Simulation summary

## IrO2 [P42/mnm], (100) surface, 11.4 Å film
r²SCAN+D3(BJ) results
surface energy: 2.65 J/m²

## orthorhombic WTe2
PBE+D3(BJ) results
lattice constant a: 3.488 Å
lattice constant b: 6.265 Å
lattice constant c: 13.60 Å
experimental value: a = 6.282, c = 14.07 Å (Td orthorhombic, 300 K, powder XRD, on the paper's own axes)

## Ga2AlIn3N6 [Cm]
GFN1-xTB (tight binding) results
volume: 14.8 Å³ per atom

## WTiO5 [Pmn21], (100) surface, d_slab = 9.5 Å
GGA-PBE results
theoretical smallest direct gap: 1.619 eV

## wurtzite AlP [P63mc], (10-10) surface, 16.7 Å film
r²SCAN+D4 results
ionization potential: 5.90 eV

## V2TiHfO8 [C222]
TPSS results
remark: doubtful: it includes the strain energy of another functional's geometry
energy of mixing from TiVO4 and HfVO4 in the I-4m2 structure: 1.611 meV/atom

## PtSnS4 [P2/m], two-dimensional structure, 2-layer
HSE06@PBE results
electron affinity: 4.63 eV

## SrSiN2 [P21/c], (010) surface, d_slab = 10.9 Å
GGA-PBE results
remark: doubtful: it includes the strain energy of another functional's geometry
surface energy: 1.46 J/m²

## ordered Sc0.75Al0.25N [C2/m], (010) surface, d_slab = 6.2 Å
GGA-PBEsol results
mean distance to the nearest neighbour: 1.980 Å
distance between the film's outermost nuclei: 4.601 Å
shortest distance between two atoms: 1.884 Å

## Ti3C2Ge MAX phase, Nb dopant on a Ti site (Nb_Ti) (6-fold site), 1 in every 24 substituted
GGA-PBEsol results
density of states within about 0.4 eV of the Fermi level: 0.312 states/eV per atom

## GeSb2SeTe3 [R3m]
rev-vdW-DF2 results
formation energy: -0.13 eV per atom

## In2GaScO6 [R3]
RPBE results
remark: doubtful: it includes the strain energy of another functional's geometry
formation energy: -1.85 eV per atom

## Ga2NP [P3m1], (11-20) surface, d_slab = 7.1 Å
GGA-PBEsol results
ionization potential: 5.33 eV

## CuMg2 [Fddd], (010) surface, d_slab = 4.5 Å
r²SCAN results
surface energy: 1.06 J/m²

## matlockite-type SrFCl
GGA-PBE results
lattice constant a: 4.171 Å
lattice constant c: 7.056 Å
density: 3.844 g/cm³
mean distance to the nearest neighbour: 2.722 Å
mean distance from Sr to its 4 nearest neighbours: 2.521 Å
experimental value: a = 4.126, c = 6.958 Å

## ordered CdS0.2Se0.8 [R3m]
Stillinger-Weber (force field) results
bulk modulus: 55 GPa

## PtSnTeSSe2, neutral vacancy on the Te sublattice (V_Te) in a sheet, 36-atom simulation cell
GGA-PBE results
remark: doubtful
ionization potential: 5.10 eV

## ordered In0.5Ga0.5Se [R3m], two-dimensional structure, 4-layer
PBE+D3(BJ) results
remark: doubtful
ionization potential: 4.96 eV

## rammelsbergite (NiAs2) [Pnnm], Cu dopant on a Ni site (Cu_Ni), 1 in every 8 substituted
GGA-PBE results
remark: doubtful: it includes the strain energy of another functional's geometry
substitution energy: 1.12 eV

## InYAl2N4 [P3m1], (11-20) surface, 6.8 Å film
GGA-PBEsol results
ionization potential: 4.40 eV

## ordered Ta0.5Nb0.5C [C2/m]
GGA-PBEsol results
lattice constant a: 13.69 Å
lattice constant b: 3.149 Å
lattice constant c: 6.287 Å
density: 11.25 g/cm³
mean distance to the nearest neighbour: 2.212 Å
β of the conventional cell: 103.3 °

## Cd4TeSSe2 [Cm]
PBE+D3(BJ) results
remark: doubtful: it includes the strain energy of another functional's geometry
formation energy: -0.51 eV per atom

## Al2Cu2Rh [R3m], Si dopant on an Al site (Si_Al) (next to 6 Al, 3 Cu and 3 Rh), 12.5% Si substitution
GGA-PBEsol results
density of states within about 0.4 eV of the Fermi level: 0.466 states/eV per atom

## zinc-blende GaP [F-43m], (110) surface, 9.7 Å film
revPBE results
theoretical smallest direct gap: 1.683 eV
experimental value: bulk GaP (sphalerite, F-43m): smallest direct gap = 2.9 eV